Computed values

At the PET-OMat-S (machine-learned potential) level, Ga2B2N3P (P3m1) shows a formation energy of -0.37 eV/atom. When GaSe (P-6m2) is measured, the band gap is 2.01 eV (hexagonal layered, 300 K, photoluminescence). According to HSE06@PBE, GaSe (P-6m2, #187) has a theoretical band gap Eg of 1.52 eV.